- Ga2Se2Te (space group No. 109), tellurium-on-selenium antisite defect: r2SCAN+rVV10 with HSE06 band edges (2-/0) CTL above the VBM 2.30 eV, (2-/0) CTL below the CBM 0.23 eV
- Mo4O15Y2 (space group No. 14), cobalt-on-molybdenum substitution, on the 4e position, fractional coordinates 0.12, 0.1, 0.16: r2SCAN with HSE06 band edges 300 K emission peak width (FWHM) for capture of a CBM electron by the 0 charge state 0.68 eV
- CuAlxIn1−xSe2 (x = 0.625) (space group No. 122), substitutionally disordered alloy: DFT (r2SCAN) E_form -0.67 eV per atom
- B2 CoSc, neutral vacant scandium site, Sc-rich: DFT (r2SCAN) (remark: ends as Co on Sc's site beside a vacancy of Co) unrelaxed defect formation energy 4.39 eV, Δμ_tot 1.2 μB
- minrecordite C2CaO6Zn, lithium-on-zinc substitution: r2SCAN with HSE06 band edges (remark: further charges may be stable) number of unpaired spins in charge state 0 1, number of unpaired spins in charge state -1 0.00
- O8Ru3Sr2 (space group No. 12), (100) surface plane, outermost layer Sr, subsurface 4 O, from the bulk band edges: hybrid DFT (HSE06) (remark: The ionisation energy lies outside the usual range, so it may be wrong) electron affinity 0.89 eV
- Heusler Ru2TiSn (space group Fm-3m), Ti vacancy, in the growth that favours it most: r2SCAN with HSE06 band edges (remark: further charges may be stable) midgap formation energy -0.12 eV
- CuF4Sr (space group No. 140): DFT (r2SCAN) V/N 14.1 A^3/atom; vs measured: volume 14.16 Å³/atom (diffraction)